1. tetragonal LaAu4Al4 [No. 137]: r2SCAN volume 19 Å³ per atom
2. rhombohedral BaIrCuGa [No. 160]: r2SCAN volume 23 Å³ per atom
3. tetragonal MoAlP [No. 107]: r2SCAN volume 14 Å³ per atom
4. monoclinic Na3MnCr2O6 [No. 12]: r²SCAN+U volume 10 Å³ per atom
5. monoclinic Na3Cr(CO3)(PO4) [No. 11]: r²SCAN+U volume 12 Å³ per atom
6. trigonal KAgFe2I8 [No. 147]: r²SCAN+U+rVV10 volume 38 Å³ per atom
7. trigonal TlBiHgF6 [No. 163]: r2SCAN volume 20 Å³ per atom
8. tetragonal Cu4AuZn8 [No. 139]: r2SCAN volume 14 Å³ per atom
9. tetragonal Sr2RhIr3Si4 [No. 115]: r2SCAN volume 18 Å³ per atom
10. Na2PuO2Cl4 [C2/m]: r2SCAN volume 23 Å³ per atom
11. rhombohedral PtCrO2 [No. 166]: r²SCAN+U volume 11 Å³ per atom
12. cubic SrCd [No. 221]: r2SCAN volume 33 Å³ per atom [lab value: volume = 32.07 Å³/atom (diffraction)]
13. monoclinic Na3Ce2ScS6 [No. 12]: r2SCAN volume 23 Å³ per atom
14. monoclinic Ni8BP2 [No. 12]: r2SCAN volume 10 Å³ per atom
15. tetragonal La2CoCuC [No. 123]: r2SCAN volume 20 Å³ per atom
16. tetragonal TaNbPdAu [No. 99]: r2SCAN volume 17 Å³ per atom